Computed values

GeSi2N4 (Cc) (-0.75% (001) biaxial strain) was studied in DFT (LDA), where its calculated smallest valence-to-conduction band gap at the same k-point equals 3.603 eV.
Within PBE0@PBE, Li8S3O (Pm-3m) (+1.5% (001) biaxial strain) is found to have a calculated smallest valence-to-conduction band gap at the same k-point of 4.662 eV.
cubic ZrO2 (Fm-3m) was studied in GW (G0W0@PBE), where its calculated smallest valence-to-conduction band gap at the same k-point equals 5.196 eV. Experimentally, ZrO2 (monoclinic, P21/c) has a smallest direct gap of 5.3 eV (electron energy loss spectroscopy).
sphalerite-type CdTe (+1% (110) biaxial strain) was studied in B3LYP, where its calculated smallest valence-to-conduction band gap at the same k-point equals 1.789 eV. Experimentally, unstrained CdTe (F-43m) has a band gap of 1.56 eV (bulk).
ordered In0.5Al0.5N (P3m1) (+0.75% (0001) biaxial strain) was studied in HSE06@PBE, where its calculated smallest valence-to-conduction band gap at the same k-point equals 2.173 eV. As measured, In0.5Al0.5N (alloy, wurtzite, P63mc) has an optical gap of 2.56 eV (film, sputtered on sapphire, degenerate n-type 10^20-10^21 cm-3, Burstein-Moss shifted).
Within rev-vdW-DF2, ordered W0.5Mo0.5SSe (Pm) ((001)-plane biaxial strain: +3%, cell clamped out of plane) is found to have a calculated smallest valence-to-conduction band gap at the same k-point of 0.921 eV. Experiment gives W0.5Mo0.5SSe (alloy, P63/mmc) an optical gap of 1.74 eV (nanostructure, UV-Vis absorbance).
Within PBE0, ordered In0.5Ga0.5S (P-6m2) is found to have a calculated smallest valence-to-conduction band gap at the same k-point of 2.647 eV.
Within HSE06@PBE, InAlO3 (R32) is found to have a calculated smallest valence-to-conduction band gap at the same k-point of 4.494 eV.
Within GW (G0W0@PBE), ordered Ba0.5Sr0.5TiO3 (Cm) is found to have a calculated smallest valence-to-conduction band gap at the same k-point of 3.814 eV. In experiments on Ba0.5Sr0.5TiO3 (alloy, Pm-3m), the smallest direct gap is 3.96 eV (film, optical transmittance).
Within DFT (r2SCAN), MgTe (P63mc) (1.5 GPa) is found to have a calculated smallest valence-to-conduction band gap at the same k-point of 3.216 eV. Measurements on MgTe (zincblende, F-43m) at ambient pressure find a band gap of 3.4 eV (direct, low temperature).
A two-dimensional structure of PbSnS2 (ε_biax = +0.75% in plane) was studied in DFT-PBEsol, where its calculated smallest valence-to-conduction band gap at the same k-point equals 1.468 eV.
Within DFT-PBE, LaBiAl2O6 (I-42m) is found to have a calculated smallest valence-to-conduction band gap at the same k-point of 2.653 eV.
MgCdZnO3 (P3m1) (-1% biaxial strain in the (0001) plane) was studied in DFT-PBEsol, where its calculated smallest valence-to-conduction band gap at the same k-point equals 1.046 eV.
InBN2 (P3m1) was studied in GW (G0W0@PBE), where its calculated smallest valence-to-conduction band gap at the same k-point equals 1.293 eV.
ordered BiScSe1.5Te1.5 (Cm) (1.5 GPa) was studied in DFT (LDA), where its calculated smallest valence-to-conduction band gap at the same k-point equals 0.189 eV.
Within HSE06@PBE, ordered GaTe0.25Se0.75 (P-3m1) ([11-20], [0001] shear strain component = +6.75%) is found to have a calculated smallest valence-to-conduction band gap at the same k-point of 1.278 eV.